Simulation summary

When the (010) facet of barium strontium rhodium germanide (BaSrRh4Ge4) in #12 (6.3 Å thin film) is calculated with PBEsol, the vacuum work function is 3.67 eV. We ran PBE+D4 on a nanosheet of bismuth selenide (Bi3Se4) in #166 (layer count 1) and found that its vacuum work function is 4.50 eV. We ran PBEsol on AlSnN2Br(100) surface in #119 (7.4 Å thin film) and found that its vacuum work function is 5.31 eV. When a nanosheet of CaNiPI in #160 (N = 3 layers) is calculated with PBE+D3(BJ) (remark: doubtful), the vacuum work function is 5.33 eV. We ran PBE on a neutral Sb vacancy (next to 1 Se and 5 Te) in a sheet of BiSbSeTe2 (20-atom cell) and found that its vacuum work function is 5.23 eV. When the (010) surface of Hf2TiCN2 in Imm2 (11.3 Å film) is calculated with PBE, the vacuum work function is 2.72 eV. We ran rev-vdW-DF2 on a nanosheet of 1T-tantalum disulfide (N = 2 layers) and found that its vacuum work function is 5.30 eV. In the lab, TaS2 (P-3m1) shows a work function of 5.2 eV. We ran PBEsol on Sb substituting for Sn in a sheet of HfSnS2Se2 (25% Sb) and found that its vacuum work function is 5.85 eV. When the (100) surface of LaScSi in I4/mmm (4.3 Å film) is calculated with PBE, the vacuum work function is 2.82 eV. When intermetallic TiMo(010) surface in #65 (21.0 Å thin film) is calculated with PBE, the vacuum work function is 4.59 eV. When intermetallic Fe3Ni2(001) surface in #71 (6.6 Å thin film) is calculated with PBE, the vacuum work function is 4.49 eV. When the (101) surface of CuAl2-type Ta2Ni in I4/mcm (5.6 Å film) is calculated with LDA, the vacuum work function is 4.45 eV. We ran r2SCAN+D3(BJ) on a nanosheet of vanadium tin selenide (VSnSe4) in #10 (N = 2 layers) and found that its vacuum work function is 5.87 eV. When ordered W0.5Mo0.5(010) surface in #65 (4.5 Å thin film) is calculated with PBE, the vacuum work function is 4.50 eV. When BaCuSbF(100) surface in #129 (6.8 Å thin film) is calculated with PBE, the vacuum work function is 3.36 eV. We ran PBE on the (100) surface of Cu2Sb-type MnAlGe in P4/nmm (3.8 Å film) and found that its vacuum work function is 4.43 eV.